Simulation summary

At the HSE06+D3 level, cubic sulfur(VI) fluoride (SF6) in Im-3m (at a pressure of 8 GPa) shows a calculated band gap of 9.6 eV. At the r²SCAN level, orthorhombic Si2Ge3C in Imm2 ([010]–[100] shear strain: +1.5%) shows a lowest zone-center optical phonon frequency (negative if imaginary) of 106.2 cm^-1. According to EAM (force field), rhombohedral W3Fe in R-3m has an isotropic shear modulus μ (Hill approximation) of 126.7 GPa, an E_Hill of 326.0 GPa, an isotropic Poisson ratio (VRH) of 0.287, a polycrystalline longitudinal sound velocity of 5.002 km/s, a transverse acoustic velocity vT in polycrystalline form of 2.734 km/s and an elastic Debye temperature θD of 369.0 K. According to LAK, trigonal SrInGeH in P3m1 has a calculated lowest direct bandgap of 0.987 eV. At the optPBE-vdW level, tetragonal La3LuLi4O4 in I4mm shows a density of states within about 0.4 eV of the Fermi energy of 0.505 states/eV per atom. According to LDA, tetragonal InGaAsSb in P4mm (ε_biax = +1.5% in the (001) plane) has a density of states within about 0.2 eV of the Fermi energy of 0.381 states/eV per atom, an average band velocity magnitude at EF of 7.879 10⁵ m/s, a strain energy per atom of 3.346 meV/atom and a half-trace of the in-plane stress tensor (compression negative) of 1.450 GPa. According to PBEsol+DMFT, tetragonal niobium(III) nitride (NbN) in I4_1md has a largest long-lived d-shell local moment in the paramagnetic state of 0.000 μB and a largest instantaneous d-electron local moment of 1.572 μB. According to PBEsol, hexagonal Lu2Ni2Te in P-6m2 has a density of states within about 0.2 eV of the Fermi energy of 1.121 states/eV per atom, an isotropic shear modulus μ (Hill approximation) of 31.04 GPa, an E_Hill of 83.36 GPa, an elastic constant C11 of 124.5 GPa, an elastic constant C12 of 71.51 GPa and an elastic constant C13 of 68.55 GPa. At the r²SCAN level, trigonal SrIr2O6 in P-31m shows a density of states within about 0.2 eV of the Fermi energy of 0.511 states/eV per atom, a near-EF spin polarization of 51.88 % and a maximum local spin moment of 0.491 μB. At the PBEsol level, monoclinic Sc3HfZr2Ni6 in C2/m shows a mean atomic volume of 16 Å³/atom. According to PBEsol, Cd2GeSiAs2P2 in C2 has a mean atomic volume of 23 Å³/atom. At the MACE-MPA-0 (machine-learned potential) level, rhombohedral MgHg6Se5Te2 in R3m (remark: without LO-TO splitting) shows a maximum zone-center phonon frequency (no LO-TO splitting) of 278 cm^-1. At the r²SCAN level, Al2WO6 in P-31m (-3.6% biaxial strain in the (0001) plane) (remark: without LO-TO splitting) shows a maximum zone-center phonon frequency (no LO-TO splitting) of 926 cm^-1. At the PBEsol level, In3NAs2 in P3m1 (-3% uniaxial strain along [0001]) shows a mean strain normal to the load axis of 0.983 %. According to r²SCAN, tetragonal LaTaGe in P4/nmm (constrained to the LaZrGe lattice) has a ρλ figure of merit for c-axis transport of 45.76 10⁻¹⁶ Ω m². At the r2SCAN+rVV10 level, monoclinic AlBN2 in Cm (ε_biax = +1% in the (100) plane) shows a strain energy per atom of 3.108 meV/atom and a half-trace of the in-plane stress tensor (compression negative) of 5.886 GPa. According to HSE06, monoclinic Ca3Zr2TiN6 in C2/m (remark: doubtful) has a conduction-band effective mass of 0.32 m₀. According to LDA, rhombohedral CuNiGe4 in R-3m has an enthalpy of formation of 0.0 eV atom⁻¹. At the SevenNet-0 (machine-learned potential) level, AgAsO2 in P21/m shows a maximum phonon frequency at Γ (simulation cell) of 736.5 cm^-1. According to rev-vdW-DF2, Ruddlesden-Popper dibarium stannate (ε_biax = -1.6% in the (001) plane) has a strain energy per atom of 5.890 meV/atom and a half-trace of the in-plane stress tensor (compression negative) of -3.485 GPa. According to r²SCAN, Zr2Pd2LiAg in Amm2 has a mass per unit volume of 8.005 g cm⁻³, a mean nearest-neighbor separation of 2.768 Å, an average bond length from Ag to its 10 closest atoms of 2.885 Å and an average bond length from Li to its 10 closest atoms of 2.883 Å. At the PBEsol level, monoclinic strontium trisulfide (SrS3) in Pc shows a compression modulus of 36 GPa. According to PET-MAD-S 1.6 (machine-learned potential), In2O3 in Pnnm has a mean atomic volume of 18 Å³/atom. As measured, In2O3 (R-3c) has a volume of 12.61 Å³/atom (diffraction). At the HSE06 level, hexagonal YCu2Al3 in P6/mmm shows a calculated band gap of 0.0 eV.